First-principles data

formula, space group, experimental value, functional, remark, result
Ca2Fe2O5 (dicalcium ferrite), Pnma, "a = 5.39, b = 14.68, c = 5.64 Å (diffraction, on the paper's own axes)", r²SCAN0, -, lattice parameter along the a axis 5.409 Å; length of lattice vector b 14.629 Å; c-axis length 5.571 Å
pseudowollastonite-type strontium metasilicate, -, "a = 12.305, b = 7.129, c = 10.861 Å (single crystal, single-crystal diffraction, on the paper's own axes)", HSEsol, -, lattice parameter along the a axis 12.249 Å; length of lattice vector b 7.096 Å; c-axis length 10.803 Å; interaxial angle β 111.63 °
RbCaF3 (rubidium calcium fluoride), Pm-3m, a = 4.455 Å (cubic perovskite), r²SCANh, -, lattice parameter along the a axis 4.444 Å
HgIn2S4 (mercury indium sulfide), Fd-3m, a = 10.812 Å (spinel), optB88-vdW, -, lattice parameter along the a axis 11.032 Å
pyrochlore ytterbium titanate, -, a = 10.091 Å (diffraction), MS2, -, lattice parameter along the a axis 10.026 Å
Pb2O3 (lead sesquioxide), P2_1/c, -, rev-vdW-DF2, -, lattice parameter along the a axis 7.625 Å; length of lattice vector b 5.724 Å; c-axis length 7.869 Å; interaxial angle β 112.87 °
InSb2Se4Br, C2/m, "a = 20.772, b = 4.002, c = 11.939 Å (293 K, X-ray diffraction, on the paper's own axes)", B3LYP, it relaxed far from the starting structure, lattice parameter along the a axis 23.758 Å; length of lattice vector b 4.076 Å; c-axis length 14.810 Å; interaxial angle β 126.67 °
ZrSiS (zirconium silicon sulfide), P4/nmm, "a = 3.546, c = 8.055 Å (tetragonal layered)", HSEsol, -, lattice parameter along the a axis 3.522 Å; c-axis length 7.975 Å
chalcopyrite CdSnP2, I-42d, "a = 5.901, c = 11.514 Å (chalcopyrite, 298 K)", optB88-vdW, -, lattice parameter along the a axis 5.970 Å; c-axis length 11.704 Å
Y5Pb3, P63/mcm, -, r²SCANh, -, lattice parameter along the a axis 9.018 Å; c-axis length 6.662 Å
Pb5S2I6, C2/m, "a = 14.338, b = 4.437, c = 14.552 Å (single crystal, single-crystal X-ray diffraction, on the paper's own axes)", r²SCANh, -, lattice parameter along the a axis 14.740 Å; length of lattice vector b 4.484 Å; c-axis length 14.844 Å; interaxial angle β 98.45 °
TiOBr (titanium oxybromide), Pmmn, "a = 3.487, b = 3.787, c = 8.529 Å (diffraction, on the paper's own axes)", DFT-PBEsol, -, lattice parameter along the a axis 3.341 Å; length of lattice vector b 4.016 Å; c-axis length 8.162 Å
Cs3As (cesium arsenide), P6_3cm, "a = 10.783, c = 11.147 Å (293 K, diffraction)", r²SCAN0, -, lattice parameter along the a axis 10.829 Å; c-axis length 11.211 Å
Zn2MoO4(TeO3), P2_1, -, HSEsol, -, lattice parameter along the a axis 5.125 Å; length of lattice vector b 8.421 Å; c-axis length 7.211 Å; interaxial angle β 100.15 °
B2 NiAl, Pm-3m, "a = 2.88 Å (B2, kappa-iii precipitate in cast nickel-aluminium bronze)", revTPSS, -, lattice parameter along the a axis 2.861 Å
K3Mo10O30, C2/m, -, rev-vdW-DF2, -, lattice parameter along the a axis 18.365 Å; length of lattice vector b 7.563 Å; c-axis length 9.961 Å; interaxial angle β 118.11 °
GdCd4O(BO3)3, Cm, -, DFT (r2SCAN), -, lattice parameter along the a axis 7.934 Å; length of lattice vector b 15.711 Å; c-axis length 3.528 Å; interaxial angle β 100.12 °
rutile cobalt(II) fluoride, -, "a = 4.7, c = 3.18 Å (rutile)", RPBE, -, lattice parameter along the a axis 4.832 Å; c-axis length 3.251 Å
chalcopyrite zinc tin arsenide, -, "a = 5.851, c = 11.704 Å (chalcopyrite, 298 K)", r²SCAN+D3, -, lattice parameter along the a axis 5.832 Å; c-axis length 11.705 Å
szomolnokite (FeSO4·H2O), C2/c, "a = 7.086, b = 7.55 Å (295 K, synchrotron powder X-ray diffraction, on the paper's own axes)", optB86b-vdW, -, lattice parameter along the a axis 6.973 Å; length of lattice vector b 7.661 Å; c-axis length 7.575 Å; interaxial angle β 116.25 °
Tl6SI4, P4/mnc, "a = 9.176, c = 9.588 Å (293 K, diffraction)", hybrid DFT (HSE06), -, lattice parameter along the a axis 9.479 Å; c-axis length 9.950 Å
CsYZnSe3, Cmcm, "a = 4.141, b = 15.815, c = 10.928 Å (153 K, diffraction, on the paper's own axes)", hybrid DFT (HSE06), -, lattice parameter along the a axis 4.167 Å; length of lattice vector b 16.155 Å; c-axis length 10.985 Å
scheelite-type barium tungstate, -, "a = 5.63, c = 12.73 Å (H0_4 type)", HSE06+D3, -, lattice parameter along the a axis 5.599 Å; c-axis length 12.533 Å
BaLa2In2S7, Pbam, -, revTPSS, -, lattice parameter along the a axis 11.623 Å; length of lattice vector b 12.364 Å; c-axis length 4.088 Å